compound	space group	case	functional	remark	result	expt.
Sn3Ge3Se2Te4	Cm	-	r2SCAN+rVV10	doubtful: the cell's symmetry or starting geometry may have kept it from a lower structure	lowest optical phonon at the zone centre (negative if imaginary) 45.50 cm⁻¹	-
Al3B2As5	Imm2	-	PET-OMat-S (machine-learned potential)	-	shear modulus (Hill average) 52.85 GPa; Young's modulus (Hill average) 130.3 GPa; Poisson's ratio (Hill average) 0.232; Vickers hardness (empirical estimate) 7.981 GPa; longitudinal speed of sound in a polycrystal 6.087 km/s; transverse speed of sound in a polycrystal 3.595 km/s	-
InAl3AsSb3	Cm	+1% biaxial strain in the (001) plane	HSE06	-	lattice constant a 14.51 Å; lattice constant b 4.383 Å; lattice constant c 7.480 Å; density 4.516 g/cm³; mean distance to the nearest neighbour 2.610 Å; shortest distance from In to its first shell of neighbours 2.768 Å	-
TiRhCu	C2/c	under biaxial strain of +1.5% in the (010) plane	r2SCAN+D3(BJ)-ATM	-	volume 14.0 Å³ per atom	-
Pb3Sn3SeS5	Cm	under biaxial strain of -0.75% in the (100) plane	PBEsol	-	volume 25.4 Å³ per atom	-
Ge2SSe3	P-1	constrained to the Hf2SSe3 lattice	PBEsol	-	density of states within about 0.4 eV of the Fermi level 0.463 states/eV per atom	-
Sr2TaNbO7	Cm	-1.5% biaxial strain in the (001) plane	OFR2	-	computed band gap 4.27 eV	-
BaCu2O2	I4_1/amd	-	PET-OMat-S (machine-learned potential)	-	volume 17.0 Å³ per atom	volume = 16.48 Å³/atom (diffraction)